Computed values

| Compound | Space group | System | Theory | Result | experiment |
|---|---|---|---|---|---|
| monoclinic Ag2IrWO6 | No. 11 | - | DFT (r2SCAN) | largest local moment 0.31 Bohr magnetons; spontaneous magnetization 0.00 T; E(lowest non-FM order) − E(FM) -34 meV per magnetic atom | - |
| GeRu2O6 | P-421m | - | DFT (r2SCAN) | V/N 10.2 Å3/atom | - |
| tetragonal Th5Pt4Cd | No. 127 | - | DFT (r2SCAN) | V/N 25.0 Å3/atom | - |
| tetragonal Sr4TaP | No. 129 | - | DFT (r2SCAN) | V/N 42.7 Å3/atom | - |
| Y2GeAs3 | P-3m1 | - | DFT (r2SCAN) | V/N 23.4 Å3/atom | - |
| orthorhombic Ca3Cu8O11 | No. 59 | - | r²SCAN+U+rVV10 | magnetic moment 0.00 μB per atom | - |
| tetragonal Ti3AuSb5 | No. 113 | - | r²SCAN+rVV10 | mass per unit volume 8.12 g/cc; E_hull (compound itself excluded from the hull) 69 meV atom⁻¹; cohesive energy Ec 4.00 eV per atom; DOS(EF) 0.35 per eV per atom | - |
| YCuS2 | P3m1 | - | DFT (r2SCAN) | V/N 20.2 Å3/atom | YCuS2 (Pnma): volume 21.06 Å³/atom (diffraction) |
| Bi3SbTe6 | P21/m | - | G0W0 with spin-orbit coupling | computed energy band gap 0.61 eV | - |
| hexagonal YFe3Co2 | No. 191 | - | DFT (r2SCAN) | elastic shear modulus 65 GPa; Young's modulus 168 GPa | - |
| hexagonal Zr2Ir3Pt3 | No. 194 | - | DFT (r2SCAN) | elastic shear modulus 136 GPa; Young's modulus 349 GPa | - |
| tetragonal FeRh2Al3 | No. 123 | - | DFT (r2SCAN) | largest local moment 2.14 Bohr magnetons; spontaneous magnetization 0.00 T; absolute value of the spin polarization at EF 0.00 %; E(lowest non-FM order) − E(FM) -20 meV per magnetic atom | - |
| Ta2Fe6C | I4/mmm | (001) surface | DFT (r2SCAN) | E_surf 2.05 J m⁻² | - |
| rock-salt VH | Fm-3m | (211) surface | DFT (r2SCAN) | E_surf 2.13 J m⁻² | - |
| trigonal Cu3FeGaRh3O9 | No. 156 | - | hybrid DFT (HSE06) | formation enthalpy -1.09 eV per atom | - |
| orthorhombic K3CoO2 | No. 62 | - | DFT (r2SCAN) | V/N 21.3 Å3/atom | - |
| rhombohedral LiRuO3 | No. 161 | - | DFT (r2SCAN) | largest local moment 1.49 Bohr magnetons; spontaneous magnetization 0.71 T | - |
| Ca2MnAsO6 | Cc | - | DFT (r2SCAN) | magnetic moment 0.00 μB per atom | - |
| tetragonal ordered Sc0.8In0.2N | No. 87 | - | DFT (r2SCAN) | magnetic moment 0.00 μB per atom | - |
| hexagonal La6Gd2O11 | No. 186 | - | DFT (r2SCAN) | computed energy band gap 0.86 eV | - |
| monoclinic Ba2Ge2Bi | No. 12 | - | DFT (r2SCAN) | formation enthalpy -0.76 eV per atom | - |
| NbCuAu3As3 | Cm | - | r²SCAN+rVV10 | V/N 17.7 Å3/atom | - |
| monoclinic KSb | No. 14 | - | DFT (r2SCAN) | magnetic moment 0.00 μB per atom | - |
| monoclinic La3YO6 | No. 12 | - | hybrid DFT (HSE06) | computed smallest direct band-gap energy Eg,dir 5.42 eV; computed band gap with SOC 5.25 eV | - |